{"formula": "CoPt3", "sg": "Pm-3m", "xc": "GAM", "mean density of states in a window of roughly ±0.2 eV centred on EF [states/eV per atom]": 1.397, "Fermi-surface average of vF [10⁵ m/s]": 2.874, "spin polarization around the Fermi energy [%]": -59.50, "maximum local spin moment [μB]": 2.177, "measured": "ordered moment = 1.64 μB (L1_2 ordered, for Co, bulk, chemically ordered, polarized neutron scattering)"}
{"formula": "ZrPtS3Te", "sg": "P3m1", "xc": "r²SCAN-L", "mean density of states in a window of roughly ±0.2 eV centred on EF [states/eV per atom]": 0.176}
{"formula": "MgTlO6Br", "sg": "P312", "xc": "PBEsol", "mean density of states in a window of roughly ±0.2 eV centred on EF [states/eV per atom]": 0.488, "polycrystalline shear modulus in the Voigt-Reuss-Hill approximation [GPa]": 42.92, "E_Hill [GPa]": 114.8, "C11 [GPa]": 215.0, "C12 [GPa]": 100.3, "C13 [GPa]": 68.92}
{"formula": "CoPdO2", "sg": "R-3m", "case": "on the lattice of RhPdO2", "xc": "HISS+SOC", "mean density of states in a window of roughly ±0.2 eV centred on EF [states/eV per atom]": 0.083}
{"formula": "TeOBr2I2", "sg": "C2/m", "case": "in the WOBr2I2 lattice", "xc": "r2SCAN", "mean density of states in a window of roughly ±0.2 eV centred on EF [states/eV per atom]": 0.653}
{"formula": "ZrAgCd2", "sg": "P4/mmm", "case": "in the ZrAgIn2 lattice", "xc": "vdW-DF-cx", "mean density of states in a window of roughly ±0.2 eV centred on EF [states/eV per atom]": 1.048, "Fermi-surface average of vF [10⁵ m/s]": 3.356}
{"formula": "BaAg3Ge", "sg": "I4mm", "case": "in the BaAg3Pb lattice", "xc": "r2SCAN", "mean density of states in a window of roughly ±0.2 eV centred on EF [states/eV per atom]": 0.426}
{"formula": "Pt2Au", "sg": "P-3m1", "xc": "PBEsol", "mean density of states in a window of roughly ±0.2 eV centred on EF [states/eV per atom]": 1.172, "Fermi-surface average of vF [10⁵ m/s]": 4.171, "direction-averaged Drude plasma frequency [eV]": 6.989, "ħω_p,ab [eV]": 7.358, "intraband plasma energy for polarisation parallel to the c axis [eV]": 6.188, "(ρλ)_avg over directions [10⁻¹⁶ Ω m²]": 5.662}
{"formula": "V2TaNbN4", "sg": "P3m1", "xc": "optB88-vdW", "mean density of states in a window of roughly ±0.2 eV centred on EF [states/eV per atom]": 0.587}
{"formula": "Zr4AuCu", "sg": "I422", "xc": "MS-PBEl", "mean density of states in a window of roughly ±0.2 eV centred on EF [states/eV per atom]": 1.316}
{"formula": "rock-salt hafnium monocarbide", "sg": "Fm-3m", "xc": "rVV10", "mean density of states in a window of roughly ±0.2 eV centred on EF [states/eV per atom]": 0.141, "direction-averaged Drude plasma frequency [eV]": 3.478, "(ρλ)_avg over directions [10⁻¹⁶ Ω m²]": 28.07}
{"formula": "HfReSi", "sg": "P-62m", "case": "in the TaReSi lattice", "xc": "PBEsol", "mean density of states in a window of roughly ±0.2 eV centred on EF [states/eV per atom]": 0.256}
{"formula": "fcc elemental silver", "case": "-0.8% uniaxial deformation along [111]", "xc": "WC", "mean density of states in a window of roughly ±0.2 eV centred on EF [states/eV per atom]": 0.269, "Fermi-surface average of vF [10⁵ m/s]": 14.03, "direction-averaged Drude plasma frequency [eV]": 9.060, "ħω_p,ab [eV]": 9.046, "intraband plasma energy for polarisation parallel to the c axis [eV]": 9.088, "(ρλ)_avg over directions [10⁻¹⁶ Ω m²]": 8.556, "measured": "unstrained Ag (Fm-3m): plasma energy = 8.9 eV (Drude fit to optical data), plasma energy = 9.01 eV (Drude fit by eye to infrared optical constants), plasma energy = 9.12 eV (Drude model)"}
{"formula": "La2AgCuSi2", "sg": "P-6m2", "xc": "r2SCAN", "mean density of states in a window of roughly ±0.2 eV centred on EF [states/eV per atom]": 0.412, "direction-averaged Drude plasma frequency [eV]": 2.105, "ħω_p,ab [eV]": 2.510, "(ρλ)_avg over directions [10⁻¹⁶ Ω m²]": 48.10, "(ρλ)_ab [10⁻¹⁶ Ω m²]": 35.25}
{"formula": "Sc4S3", "sg": "R-3m", "xc": "SCAN", "mean density of states in a window of roughly ±0.2 eV centred on EF [states/eV per atom]": 0.548}
{"formula": "Heusler TiNi2Al", "xc": "r2SCAN", "mean density of states in a window of roughly ±0.2 eV centred on EF [states/eV per atom]": 0.819, "Fermi-surface average of vF [10⁵ m/s]": 3.233}
{"formula": "CuAl5", "sg": "P-3m1", "xc": "WC", "mean density of states in a window of roughly ±0.2 eV centred on EF [states/eV per atom]": 0.412}
{"formula": "AuAsTe4", "sg": "C2/m", "case": "+0.75% uniaxial deformation along [100]", "xc": "optB86b-vdW", "mean density of states in a window of roughly ±0.2 eV centred on EF [states/eV per atom]": 0.494}
{"formula": "Mg6IrAg2", "sg": "P-3m1", "case": "in the Mg6IrRh2 lattice", "xc": "LAK", "mean density of states in a window of roughly ±0.2 eV centred on EF [states/eV per atom]": 0.331}
{"formula": "AgNiZn2", "sg": "P4/mmm", "xc": "PBEsol", "mean density of states in a window of roughly ±0.2 eV centred on EF [states/eV per atom]": 0.446, "Fermi-surface average of vF [10⁵ m/s]": 6.457, "polycrystalline shear modulus in the Voigt-Reuss-Hill approximation [GPa]": 41.22, "E_Hill [GPa]": 112.6, "C11 [GPa]": 180.1, "C12 [GPa]": 103.8}
{"formula": "CuSc2O", "sg": "R3m", "case": "+3% isotropic strain within the (0001) plane", "xc": "PBEsol", "mean density of states in a window of roughly ±0.2 eV centred on EF [states/eV per atom]": 0.728, "Fermi-surface average of vF [10⁵ m/s]": 2.408, "elastic strain energy [meV per atom]": 13.88, "average in-plane stress (tensile positive) [GPa]": 5.051}
{"formula": "Al5N4As", "sg": "Imm2", "xc": "HSE06", "mean density of states in a window of roughly ±0.2 eV centred on EF [states/eV per atom]": 0.081}
{"formula": "Si4GeC3", "sg": "P-43m", "case": "+1.6% biaxial strain in the (001) plane, other dimensions held", "xc": "HSE03", "mean density of states in a window of roughly ±0.2 eV centred on EF [states/eV per atom]": 0.073, "elastic strain energy [meV per atom]": 7.872, "average in-plane stress (tensile positive) [GPa]": 6.023}
{"formula": "TaSi", "sg": "P-6m2", "xc": "r2SCAN", "mean density of states in a window of roughly ±0.2 eV centred on EF [states/eV per atom]": 0.371, "Fermi-surface average of vF [10⁵ m/s]": 7.078}
{"formula": "ScIrSi3", "sg": "I4mm", "case": "on the lattice of YIrSi3", "xc": "OFR2", "mean density of states in a window of roughly ±0.2 eV centred on EF [states/eV per atom]": 0.297}
{"formula": "barium cuprate", "sg": "Cmcm", "xc": "PBEsol", "mean density of states in a window of roughly ±0.2 eV centred on EF [states/eV per atom]": 0.169, "spin polarization around the Fermi energy [%]": -42.35, "maximum local spin moment [μB]": 0.492}
{"formula": "Au2HgGeTe4", "sg": "I-42m", "case": "-0.5% uniaxial deformation along [100]", "xc": "OFR2", "mean density of states in a window of roughly ±0.2 eV centred on EF [states/eV per atom]": 0.136}
{"formula": "rhombohedral barium bismuthate", "sg": "R-3", "case": "+2.25% isotropic strain within the (11-20) plane", "xc": "LDA", "mean density of states in a window of roughly ±0.2 eV centred on EF [states/eV per atom]": 0.069, "average in-plane stress (tensile positive) [GPa]": 2.429}
{"formula": "Ca2Pd4SiGeP2", "sg": "Amm2", "xc": "HSE06", "mean density of states in a window of roughly ±0.2 eV centred on EF [states/eV per atom]": 0.308}
{"formula": "B2 PdAl", "sg": "Pm-3m", "case": "+2.25% shear strain between [110] and [001]", "xc": "PBEsol", "mean density of states in a window of roughly ±0.2 eV centred on EF [states/eV per atom]": 0.315, "Fermi-surface average of vF [10⁵ m/s]": 10.41, "elastic strain energy [meV per atom]": 2.022, "shear stress τ [GPa]": 2.121}
{"formula": "Ga4N3P", "sg": "P3m1", "xc": "rSCAN", "mean density of states in a window of roughly ±0.2 eV centred on EF [states/eV per atom]": 0.048}
{"formula": "Sc2Si", "sg": "Cmcm", "xc": "LDA", "mean density of states in a window of roughly ±0.2 eV centred on EF [states/eV per atom]": 0.711}